DFT results

GGA-PBEsol predicts that MgInP [P3m1] has a formation energy from the elements of -0.24 eV atom⁻¹. SevenNet-0 (machine-learned potential) predicts that tetragonal TaTi3C2N2 [P4/mmm] has an average volume per atom of 10.2 Å^3/atom. PBEsol+DMFT gives MgTiAuAg [F-43m] a maximum long-time d-shell magnetic moment in the paramagnetic phase of 0.334 Bohr magnetons, a largest instantaneous d-electron local moment of 1.786 Bohr magnetons and a m*/m_band of 1.284. GGA-PBEsol predicts that monoclinic YWN3 [Pm] has a transverse wave speed cT in a polycrystalline solid of 2.468 km/s and a ΘD (elastic) of 335.9 K. r²SCAN gives orthorhombic V5Ni [Cmmm] (remark: without LO-TO splitting) a highest Γ-point phonon frequency of 306 cm⁻¹. vdW-DF predicts that orthorhombic HfTi3CN [Amm2] has a theoretical band-gap energy of 0.00 eV. TM gives cubic VRu2Ga [Fm-3m] an average volume per atom of 13.3 Å^3/atom. r²SCAN gives monoclinic Fe6IrRh2Au3 [C2/m] a density of states N(E) averaged over approximately EF ± 0.4 eV of 0.569 states/eV per atom, a near-EF spin polarization of -53.27 %, a highest zone-center phonon frequency of the computed cell of 247.4 cm⁻¹, a largest single-site spin moment (m_max) of 3.298 Bohr magnetons and a mixing enthalpy with respect to P4/mmm Fe2RhAu and P4/mmm Fe2IrAu of -7.785 meV atom⁻¹. r2SCAN+rVV10 predicts that GeAs4STe6 [P-3m1] has an electron band mass of 0.19 mₑ. AM05 predicts that trigonal SrMg2N2 [P-3m1] (uniaxial strain ε = +1.5% along [1-100]) has an E(ε) − E(0) of 1.563 meV atom⁻¹ and a uniaxial stress (tension positive) of 2.425 GPa. r²SCAN predicts that trigonal Mg2HgZn5Se8 [P3m1] has a theoretical direct band gap of 1.048 eV. DFT-LDA predicts that chalcopyrite AgInS2 [I-42d] (-4.5% biaxial strain in the (001) plane) has an average volume per atom of 22.7 Å^3/atom. In experiments on unstrained AgInS2 (I-42d), the volume is 24.16 Å³/atom (diffraction). DFT-LDA predicts that HfSnSi2CGe3 [Cm] has a density of states N(E) averaged over approximately EF ± 0.2 eV of 0.174 states/eV per atom. HSE12 gives Pd5Au2Cu [I4/mmm] a theoretical band-gap energy of 0.00 eV. GGA-PBEsol gives RbCd5 [P6/mmm] an elastic constant C33 of 82.82 GPa, an elastic constant C44 of 15.46 GPa, a directionally averaged bare plasma frequency of 5.459 eV, a ħω_p,ab of 4.229 eV, a ħω_p,c of 7.323 eV and a bulk resistivity × MFP, directional mean of 15.23 10⁻¹⁶ Ω m². GGA-PBEsol predicts that CsKTa2O6 [Fm-3m] has a K0 of 198 GPa. r²SCAN predicts that trigonal Ta2TiSi3C6 [P3m1] has a lowest zone-centre optic mode frequency (negative when imaginary) of 51.43 cm⁻¹. DFT-LDA predicts that alpha-B (uniaxial strain ε = +1.5% along [11-20]) has a theoretical band-gap energy of 1.56 eV. As measured, unstrained B (β, R-3m) has a band gap of 1.5 eV (300 K). GGA-PBEsol gives orthorhombic Li3Lu2ScPt3Ge3 [Imm2] (remark: without LO-TO splitting) a highest Γ-point phonon frequency of 385 cm⁻¹. GGA-PBEsol gives ZrAuLi2 [Pmm2] an average volume per atom of 17.8 Å^3/atom. HLE17 gives monoclinic InNbS4 [P2/c] a harmonic mean of the directional hole effective masses of 0.641 mₑ. vdW-DF-C09 gives orthorhombic TiPdGeSi [Pmn21] (remark: doubtful: it includes the strain energy of another functional's geometry) a formation energy from the elements of -0.44 eV atom⁻¹. PET-OMat-S (machine-learned potential) predicts that TaVIr2O8 [Immm] (+1% biaxial strain in the (001) plane) has an average volume per atom of 11.5 Å^3/atom. HSE predicts that tetragonal PdCu4 [I4/m] (uniaxial strain ε = +2.25% along [001]) has an average volume per atom of 12.7 Å^3/atom. In experiments on unstrained PdCu4 (P42/m), the volume is 12.44 Å³/atom (diffraction). GGA-PBEsol gives tetragonal SrCa3Ru4P4 [I4mm] a transverse wave speed cT in a polycrystalline solid of 2.817 km/s and a ΘD (elastic) of 334.7 K. QSGW gives hexagonal NaNbO2 [P63/mmc] a theoretical band-gap energy of 2.68 eV. DFT-LDA gives MgAg2ZrSe4 [I-42m] an electron band mass of 1.02 mₑ. GGA-PBEsol gives cubic MgPd2Zn [Fm-3m] a density of states N(E) averaged over approximately EF ± 0.2 eV of 0.429 states/eV per atom and an average band velocity magnitude at EF of 7.015 10⁵ m/s. HSE predicts that Ti3In2Al [P4/mmm] (on the lattice of Sc3In2Al) has a density of states N(E) averaged over approximately EF ± 0.2 eV of 0.588 states/eV per atom. HSE gives rhombohedral RbYSTe [R3m] (in the unit cell of CsYSTe) (remark: without LO-TO splitting) a highest Γ-point phonon frequency of 231 cm⁻¹. PET-OMAD-S (machine-learned potential) predicts that Sc2InAl2N5 [C2/m] (remark: without LO-TO splitting) has a highest Γ-point phonon frequency of 696 cm⁻¹. HSE predicts that tetragonal FeRu3Al4 [P4/mmm] (in the unit cell of FeNi3Al4) has a total magnetic moment per atom of 0.31 μB/atom.